Ni-Ga-Sn compound Ni2Ga2Sn in P-4c2 | PBE | largest spin moment on one atom 0.000 μB
HfZrSeS3O2, sheet, +2% biaxial strain in its plane | PBE (remark: doubtful) | ionization energy 5.49 eV
Ga4PAs3 in I-42m | HSE06@PBE | computed band gap 1.21 eV; vs experiment: Ga4PAs3 (alloy, F-43m): band gap = 1.72 eV (film, photoluminescence)
GaB2N2As in P3m1, P = 7.5 GPa | PBE | computed band gap 0.00 eV
barium lead zirconium oxide (BaPbZr2O6) in P4/mmm | PBEsol (remark: doubtful) | hole mass (harmonic mean over directions) 1.511 m_e
Mo4Se5S3 in Cm, +1% strain along [010], no Poisson relaxation | r2SCAN+D3(BJ) (remark: doubtful) | electron effective mass 0.88 electron masses
indium gallium aluminum arsenide (In2Ga3AlAs6) in P1 | PBE | computed band gap 0.31 eV
Cu2InAlO4 in P-3m1 | RPBE | volume 12.6 Å³ per atom
TiSTe in P-3m1, on the lattice of MoSTe | PBE+D3(BJ) | computed band gap 0.00 eV
B20 RuSi | PBEsol | volume 12.9 Å³ per atom
cesium lithium vanadium sulfide (Cs2LiVS4) in Fddd, -1.2% [010] uniaxial strain | PBEsol | lattice constant a 5.815 Å | lattice constant b 13.47 Å | lattice constant c 24.16 Å | density 3.173 g/cm³ | mean distance to the nearest neighbour 2.513 Å | shortest distance from Cs to its first shell of neighbours 3.495 Å; vs experiment: Cs2LiVS4 (Fddd): a = 5.832, b = 13.61, c = 24.177 Å (diffraction, on the paper's own axes)
scandium gallium aluminum oxide (Sc2GaAlO6) in P-6m2, +2.4% [11-20] uniaxial strain | GW (G₀W₀@PBE) | computed band gap 5.08 eV